According to PBEsol, a (100)-oriented surface of gamma-Nb4N3 (film 4.4 angstroms in thickness) has a density of states within about 0.2 eV of the Fermi level of 0.596 states/eV per atom. At the PBEsol level, Ag6In8BiSb (Cm) shows a mean distance from Sb to its 5 nearest neighbours of 2.898 Å and a mean distance from Bi to its 5 nearest neighbours of 3.059 Å. According to PBE, TiMo6 (C2/m) (remark: doubtful: it includes the strain energy of another functional's geometry) has a formation energy of -0.07 eV/atom. At the MACE-MPA-0 (machine-learned potential) level, a (001)-oriented surface of GeSiN2O (P2_1) (film 4.8 angstroms in thickness) shows a surface energy of 1.36 J/m2. At the r²SCAN level, a (001)-oriented surface of hafnia (Pbca) (film 5.1 angstroms in thickness) shows a surface energy of 1.78 J/m2. At the MACE-MPA-0+D3(BJ) (machine-learned potential) level, a Si-on-Sb substitution (SiSb) in Al3As2Sb (P3m1) (1 of 4 replaced) shows a substitution energy of 0.72 eV. According to PBE, a (110)-oriented surface of B2 HfRu (film 6.8 angstroms in thickness) (remark: doubtful: it includes the strain energy of another functional's geometry) has a surface energy of 2.36 J/m2. According to PBE+D4, a neutral Rb vacancy (site 2 of 8) in Rb (P1) (24-atom cell, from the pure elements) has a formation energy of 0.28 eV. At the PBE level, a two-dimensional crystal of BiSbSe3 (R3m) (layer count 1) (remark: doubtful: it includes the strain energy of another functional's geometry) shows a cleavage energy of -0.05 J/m2. According to PBE0@PBE, a (10-10)-oriented surface of 4H-silicon carbide (P6_3mc) (H-capped slab of thickness 5.3 Å) has an electron affinity of 1.22 eV. According to PBE, zinc silicon phosphide (R3m) (remark: doubtful: it includes the strain energy of another functional's geometry) has a formation energy of -0.20 eV/atom. In experiments on ZnSiP2 (I-42d), the formation enthalpy is -123.9 kJ/mol. At the MACE-MPA-0 (machine-learned potential) level, hexagonal Mn3Ga (remark: not the ground state) shows a formation energy of -0.07 eV/atom. According to PBEsol, Ta2NbN3 (P-62m) has a lattice constant a of 5.180 Å, a lattice constant c of 2.895 Å, a density of 12.26 g/cm³, a mean distance to the nearest neighbour of 2.079 Å and a shortest distance between two atoms of 2.042 Å. According to PBEsol, a (100)-oriented surface of Ni2Al5 (C2/m) (film 4.4 angstroms in thickness) has a surface energy of 1.31 J/m2. According to vdW-DF-cx, a Na-on-Hf substitution (NaHf) (site 3 of 4) in Hf4ZrTi2IrSi8 (Pm) (12.5% Na doping) has a density of states within about 0.4 eV of the Fermi level of 0.415 states/eV per atom. At the revTPSS level, a N-on-O substitution (NO) (site 1 of 4) in Ruddlesden–Popper Sr4Ti3O10 (10% N doping) (remark: doubtful) shows a net spin moment of the cell of 0.920 μB and a largest spin moment on one atom of 0.437 μB. At the PET-OMat-S (machine-learned potential) level, Sn3PbSe2S2 (P4/mmm) shows a shear modulus (Hill average) of 23.38 GPa, a Young's modulus (Hill average) of 60.31 GPa, a Poisson's ratio (Hill average) of 0.290, a longitudinal speed of sound in a polycrystal of 3.618 km/s, a transverse speed of sound in a polycrystal of 1.969 km/s and an elastic Debye temperature of 217.9 K. According to vdW-DF-cx, gamma-gallium selenide (R3m) (remark: doubtful: it includes the strain energy of another functional's geometry) has a formation energy of -0.58 eV/atom. When GaSe (P-6m2) is measured, the formation enthalpy is -159 kJ/mol (298 K). At the rVV10 level, a neutral Co vacancy defect (VCo) in CoC2N2S2 (C2/m) (28-atom supercell) shows a net spin moment of the cell of 1 μB and a largest spin moment on one atom of 0.417 μB. According to PBE, a neutral Si antisite on the Sn site (SiSn) (next to 4 Sn) in ordered Sn0.75Si0.25 (P-4m2) (in the tin-rich limit, using a cell of 32 atoms) (remark: doubtful) has a formation energy of -0.18 eV. At the PET-OMat-S (machine-learned potential) level, silicon shows a volume of 20.4 Å³/atom. Measurements on it find a volume of 20.02 Å³/atom (298 K, diffraction). According to PBEsol, a P-on-O substitution (PO) in cadmium oxide (Fm-3m) (1 of 16 replaced) (remark: doubtful: the moment doesn't fit the electron count, so bands are partly filled on this k-mesh) has a net spin moment of the cell of 0.851 μB and a largest spin moment on one atom of 0.223 μB. According to PBE+D3(BJ), a two-dimensional crystal of FeOCl-type titanium nitride iodide (2 ML) has a cleavage energy of 0.33 J/m2. According to PBEsol, a (100)-oriented slab of RhCo (~8 Å slab cut parallel to the {0001} planes of the hexagonal parent structure) has a density of states within about 0.2 eV of the Fermi level of 1.447 states/eV per atom, a spin polarisation near the Fermi level of -10.99 % and a largest spin moment on one atom of 1.902 μB.